{"formula": "Mo2Se3Te", "sg": "P3m1", "case": "+1.6% biaxial strain in the (0001) plane", "xc": "HSE06@PBE", "theoretical lowest direct bandgap [eV]": 1.437, "experimental value": "Mo2Se3Te (alloy, P63/mmc): optical gap 1.42 eV (1 layer, photoluminescence peak)"}
{"formula": "GaSe (gallium selenide)", "case": "nanosheet, uniaxial strain of +3% in the sheet plane, transverse to the shortest primitive vector", "xc": "HSE06@PBE", "theoretical lowest direct bandgap [eV]": 2.374}
{"formula": "cubic rubidium sulfide", "case": "under 3 GPa", "xc": "r2SCAN", "theoretical lowest direct bandgap [eV]": 3.059}
{"formula": "trigonal Ga6Al2TeSe7", "sg": "P3m1, No. 156", "case": "(10-10)-plane biaxial strain: +0.5%", "xc": "HSE06@PBE", "theoretical lowest direct bandgap [eV]": 1.280}
{"formula": "tetragonal CaMgNH", "sg": "I41md, No. 109", "case": "biaxially strained by +1.5% in the (100) plane, cell otherwise fixed", "xc": "LDA", "theoretical lowest direct bandgap [eV]": 1.490}
{"formula": "CuPt-ordered In0.5Al0.5P", "xc": "HSE06@PBE", "theoretical lowest direct bandgap [eV]": 2.393, "experimental value": "In0.5Al0.5P (alloy, F-43m): smallest direct gap 2.61 eV (film, 6e+17 carriers per cm³, p-type cladding layer in laser structure, photoreflectance)"}
{"formula": "SnGeSb4Te8", "sg": "Cm", "case": "+2% uniaxial strain along [001], other dimensions held", "xc": "PBEsol0", "remark": "doubtful: the step to a band edge, which was taken from another method's bands, may not hold here", "theoretical lowest direct bandgap [eV]": 1.270}
{"formula": "rhombohedral ordered Ca0.5Sr0.5F2", "sg": "R-3m, No. 166", "xc": "PW91", "theoretical lowest direct bandgap [eV]": 7.052}
{"formula": "orthorhombic HfZrGe2O8", "sg": "Pmmm, No. 47", "xc": "r2SCAN", "theoretical lowest direct bandgap [eV]": 1.457}
{"formula": "trigonal CdZn5SeTe5", "sg": "P3m1, No. 156", "xc": "HSE06@PBE", "theoretical lowest direct bandgap [eV]": 1.213}
{"formula": "perovskite potassium tantalate", "case": "(001)-plane biaxial strain: -2%", "xc": "PBE0", "theoretical lowest direct bandgap [eV]": 4.877, "experimental value": "unstrained KTaO3 (Pm-3m): smallest direct gap 4.35 eV (single crystal, spectroscopic ellipsometry)"}
{"formula": "trigonal ordered PbS0.5Se0.5", "sg": "P3m1, No. 156", "xc": "PBEsol0", "theoretical lowest direct bandgap [eV]": 2.224, "experimental value": "PbS0.5Se0.5 (alloy, Fm-3m): band gap 0.33 eV (300 K)"}
{"formula": "orthorhombic ordered Mg0.25Zn0.75Te", "sg": "Amm2, No. 38", "case": "biaxially strained by +1.5% in the (001) plane, cell otherwise fixed", "xc": "r2SCAN", "theoretical lowest direct bandgap [eV]": 1.647, "experimental value": "unstrained Mg0.25Zn0.75Te (alloy, F-43m): band gap 2.4 eV (UV-vis-NIR transmittance)"}
{"formula": "orthorhombic WO2Cl2 (tungsten dichloride dioxide)", "sg": "Pmc21, No. 26", "case": "uniaxial strain ε = -2% along [100]", "xc": "r2SCAN+rVV10", "theoretical lowest direct bandgap [eV]": 2.165, "experimental value": "unstrained WO2Cl2 (Cc): band gap 2.8 eV (UV-vis diffuse reflectance)"}
{"formula": "hexagonal GeTiO4", "sg": "P63mc, No. 186", "xc": "HSEsol", "theoretical lowest direct bandgap [eV]": 6.076}
{"formula": "MoW3S2Se6", "sg": "Pm", "xc": "GFN1-xTB (tight binding)", "theoretical lowest direct bandgap [eV]": 1.490}